Q: What does SevenNet-0 (machine-learned potential) give for LaBa3O4 [No. 12]?
A: The bulk modulus is 66 GPa.

Task: estimate the HSE06 result for RuCoP2(001) surface [No. 11] (slab thickness = 11.5 Å).
Answer: work function 5.37 eV

Q: What does PBEsol give for Se substituting for Cd in Cu2CdSnTe4 [I-42m] (1 in 4)?
A: The substitution energy is 1.74 eV.

Q: What does SCAN+rVV10 give for Sn2Ir2Ca(110) surface [No. 129] (slab thickness = 6.5 Å)?
A: The work function is 3.96 eV.

Q: What does PBEsol give for the (110) surface of KIn2ClBr2 [I4/mmm] (9.6 Å film)?
A: The calculated smallest direct gap is 1.872 eV.

Q: What does PBEsol give for a vanadium-for-Zr substitution in ZrAg2K2Te4 [No. 21] (on 1 of 4 sublattice sites)?
A: The net spin moment of the cell is 1 μB and the largest spin moment on one atom is 1.112 μB.

Q: What does r²SCAN give for the (001) surface of Rh5In6 [Immm] (13.6 Å film)?
A: The surface energy is 1.12 J/m².

Q: What does HSE06+D3 give for an isolated sheet of Sb2SeTe2 [No. 12] (2 monolayers)?
A: The calculated smallest direct gap is 0.760 eV.
In the lab, bulk Sb2SeTe2 (alloy, R-3m) shows a band gap of 0.24 eV (300 K, infrared transmission).

Task: estimate the r2SCAN+D3(BJ) result for a neutral vacancy on the Sr sublattice in Pd2ZrSr [No. 123] (32-atom host supercell, chemical potentials taken from the elemental phases).
Answer: formation energy 1.20 eV

Q: What does LDA give for a W-for-Sn substitution in rocksalt SnTe (on 1 of 16 sublattice sites) (remark: doubtful: the moment doesn't fit the electron count, so bands are partly filled on this k-mesh)?
A: The net spin moment of the cell is 2.518 μB and the largest spin moment on one atom is 1.606 μB.

Task: estimate the LDA result for hcp Ni(11-20) surface (slab thickness = 3.7 Å) (remark: doubtful: it includes the strain energy of another functional's geometry).
Answer: surface energy 2.85 J/m²
Measurements on Ni (Fm-3m) find a mean surface energy of 1.9 J/m².

Task: estimate the r²SCAN result for a Cd-for-Sb substitution in AmSb [No. 166] (on 1 of 14 sublattice sites).
Answer: net spin moment of the cell 0.000 μB and largest spin moment on one atom 6.566 μB

Task: estimate the HSE06 result for a neutral vacancy on the Mg sublattice (site 1 of 3) in AlPt6Mg5 [No. 71] (24-atom supercell).
Answer: density of states within about 0.4 eV of the Fermi level 0.189 states/eV per atom

Q: What does vdW-DF-cx give for a neutral vacancy on the P sublattice (4-fold site) in CuIr4Y2P3 [No. 115] (40-atom supercell)?
A: The density of states within about 0.4 eV of the Fermi level is 0.386 states/eV per atom.

Task: estimate the MS-B86bl result for MgCaGe(001) surface [No. 62] (slab thickness = 4.1 Å) (remark: doubtful: it includes the strain energy of another functional's geometry).
Answer: surface energy 0.72 J/m²

Task: estimate the PBEsol result for a neutral vacancy on the N sublattice (next to 4 In and 2 Y) in In4ScY3N8 [No. 8] (32-atom host supercell, chemical potentials taken from the elemental phases).
Answer: formation energy 1.88 eV

Task: estimate the r2SCAN+SOC result for AuNiBaP(101) surface [No. 129] (slab thickness = 3.7 Å).
Answer: ionization energy 4.36 eV

Task: estimate the r2SCAN+D3(BJ)-ATM result for the (001) surface plane of barite (BaSO4) (slab thickness = 7.1 Å).
Answer: surface energy 0.49 J/m²

Q: What does AM05 give for a (11-20)-oriented slab of Au4LaBa (ca. 7 Å thick, in the ordered crystal's own setting)?
A: The work function is 2.84 eV.

Q: What does HISS give for an Al-for-Ge substitution in a sheet of GeO (25% Al doping) (remark: doubtful)?
A: The electron affinity is 2.77 eV.

Q: What does SOGGA give for Na2CsF3(010) surface [No. 71] (slab thickness = 6.9 Å) (remark: doubtful: it includes the strain energy of another functional's geometry)?
A: The surface energy is 0.30 J/m².

Task: estimate the EAM (force field) result for NiFeCu2Zr8 [No. 89].
Answer: shear modulus (Hill average) 32.74 GPa, Young's modulus (Hill average) 90.04 GPa, highest zone-centre vibration of the computed cell 264.9 cm⁻¹, energy of mixing from Zr4CuNi and Zr4CuFe in the I422 structure 0.033 meV/atom, Poisson's ratio (Hill average) 0.375 and longitudinal speed of sound in a polycrystal 4.686 km/s

Task: estimate the HSE06 result for Mo6W3V2Nb [No. 65].
Answer: density of states within about 0.4 eV of the Fermi level 0.425 states/eV per atom

Task: estimate the HSE06 result for NbYO4 [No. 13].
Answer: formation energy -3.31 eV per atom